DFT results

Compound & Space group & System & measured & Method & Remark & Result \\
\hline
Ge$_{2}$SbScSe$_{5}$ & P3m1 & [1$\bar{1}$00] axis strained uniaxially by +1.5% & - & rev-vdW-DF2 & - & mean transverse strain -0.379 % \\
InS$_{3}$Zr$_{2}$ & P$\bar{3}$m1 & - & - & PET-OMat-S (machine-learned potential) & without LO-TO splitting & highest zone-center phonon frequency 364 cm⁻¹ \\
K3Ta2NbO9 & P4/mmm & - & - & PBE & doubtful: it includes the strain energy of another functional's geometry & formation energy -2.63 eV per atom \\
ordered PbTi$_{0.5}$Hf$_{0.5}$O$_{3}$ & P4/mmm & under 4 GPa pressure & - & LDA+U & - & calculated band gap 1.96 eV \\
C15 Ni$_{2}$Sc & - & (001) in-plane biaxial strain of +1%, no out-of-plane cell relaxation & - & PBE & - & density of states within about 0.2 eV of the Fermi level 0.801 states/eV per atom; energy relative to the unstrained cell 2.611 meV/atom; mean in-plane stress, positive in tension 2.986 GPa \\
AlGaS$_{3}$ & Pmn2$_{1}$ & - & - & MACE-MPA-0+D3(BJ) (machine-learned potential) & without LO-TO splitting & highest zone-center phonon frequency 545 cm⁻¹ \\
MoB & I41/amd & -2.4% biaxial strain in the (110) plane & unstrained MoB (I41/amd): volume 10.23 Å³/atom (diffraction) & LDA & - & volume 9.7 Å³ per atom \\
rhombohedral BiAlO3 & R3c & -3% biaxial strain in the (0001) plane & - & RPBE & - & calculated band gap 2.94 eV \\
AlC$_{2}$SiTi$_{4}$ & Pm & under 20 GPa pressure & - & r2SCAN & - & density of states within about 0.2 eV of the Fermi level 0.346 states/eV per atom \\
Cl$_{2}$CrH$_{12}$IP$_{4}$ & C2/m & - & - & PBEsol & - & largest spin moment on one atom 2.648 μB \\
CoRuSi$_{2}$ & P2$_{1}$ & shear strain of +2.4% between the [010] and [100] directions & - & PBE & - & net magnetic moment 0.24 μB per atom \\
epsilon-tungsten hemicarbide & - & - & - & PW91 & - & density of states within about 0.2 eV of the Fermi level 0.576 states/eV per atom \\
NbO$_{6}$Pb$_{2}$Tl & Amm2 & - & - & HSE06@PBE & - & calculated smallest direct gap 2.820 eV \\
Al$_{3}$Co$_{3}$Si$_{4}$ & Im$\bar{3}$m & - & - & PBE & - & formation energy -0.46 eV per atom \\
C$_{2}$GaN & P222$_{1}$ & - & - & PBEsol & - & mean electron effective mass 0.57 electron masses \\
Ti3Ta3C4N2 & P4mm & +3.6% shear strain between [110] and [001] & - & PBE & - & mean distance to the nearest neighbour 2.177 Å; shortest distance from Ti to its first shell of neighbours 2.162 Å; longest distance from Ti to its first shell of neighbours 2.199 Å \\
C$_{4}$TaTi$_{3}$ & Pm$\bar{3}$m & - & - & SevenNet-0 (machine-learned potential) & - & shear modulus (Hill average) 142.5 GPa; Young's modulus (Hill average) 363.8 GPa; elastic constant C11 542.5 GPa; elastic constant C12 135.6 GPa; elastic constant C44 111.9 GPa; Poisson's ratio (Hill average) 0.276 \\
AlBN$_{2}$ & P3m1 & -3% equibiaxial strain in (0001) & - & PET-OMAD-S (machine-learned potential) & - & volume 7.8 Å³ per atom \\
BiLi$_{2}$S$_{4}$Y & C2/m & - & - & PBEsol & - & volume 20.2 Å³ per atom \\
Bi$_{2}$O$_{6}$Zn & Pmn2$_{1}$ & [010] axis strained uniaxially by +2.4% & unstrained Bi2O6Zn (P42/mnm): optical gap 1.53 eV (diffuse reflectance) & PBE & - & calculated band gap 0.00 eV \\
Co$_{8}$CuNbTi$_{2}$ & Pmm2 & -2% equibiaxial strain in (001) & - & r2SCAN & - & volume 11.5 Å³ per atom \\
Ga$_{2}$MoSc & Pmm2 & +2% equibiaxial strain in (001) & - & PBEsol & - & lattice constant a 2.915 Å; lattice constant b 4.582 Å; lattice constant c 5.128 Å; density 6.797 g/cm³; mean distance to the nearest neighbour 2.792 Å; shortest distance from Ga to its first shell of neighbours 2.753 Å \\
ordered Zn$_{2}$Ge$_{0.5}$Si$_{0.5}$O$_{4}$ & I$\bar{4}$ & [110] axis strained uniaxially by +2% & - & rigid-ion Morse (force field) & - & energy relative to the unstrained cell 1.397 meV/atom; uniaxial stress, positive in tension 1.959 GPa \\
Ti2MoNbRu4 & Pmmm & -2.4% biaxial strain in the (100) plane & - & PBE & - & density of states within about 0.2 eV of the Fermi level 0.850 states/eV per atom; energy relative to the unstrained cell 21.21 meV/atom; mean in-plane stress, positive in tension -9.275 GPa \\
ordered MoS$_{0.5}$SeTe$_{0.5}$ & P3m1 & +0.75% equibiaxial strain in (0001) & - & PET-MAD-S 1.6+D3(BJ) (machine-learned potential) & - & volume 21.3 Å³ per atom \\
ordered Sn$_{0.4375}$Si$_{0.5625}$ & R3m & -4.5% equibiaxial strain in (0001) & - & GFN1-xTB (tight binding) & - & energy relative to the unstrained cell 31.93 meV/atom; mean in-plane stress, positive in tension -4.378 GPa \\
GeN$_{4}$Si$_{2}$ & Imma & shear strain of +1.12% between the [010] and [001] directions & - & PBEsol & without LO-TO splitting & highest zone-center phonon frequency 903 cm⁻¹ \\
C$_{3}$GeSi$_{3}$Sn & Cm & - & - & r2SCAN & - & volume 13.8 Å³ per atom \\
B1 scandium monoantimonide & - & ε = +2% along [001], all other strain components zero & - & LDA & without LO-TO splitting & highest zone-center phonon frequency 228 cm⁻¹ \\
Ge2CO2 & - & sheet, +3% biaxial strain in its plane & - & GLLB-SC & - & calculated smallest direct gap 3.495 eV \\
ordered Ga$_{0.8}$Al$_{0.2}$As$_{0.2}$Sb$_{0.8}$ & Cm & - & - & PET-MAD-S 1.6 (machine-learned potential) & - & lowest optical phonon at the zone centre (negative if imaginary) 56.17 cm⁻¹ \\
Ge$_{2}$SiZr & P3m1 & - & - & PBEsol & - & volume 20.1 Å³ per atom \\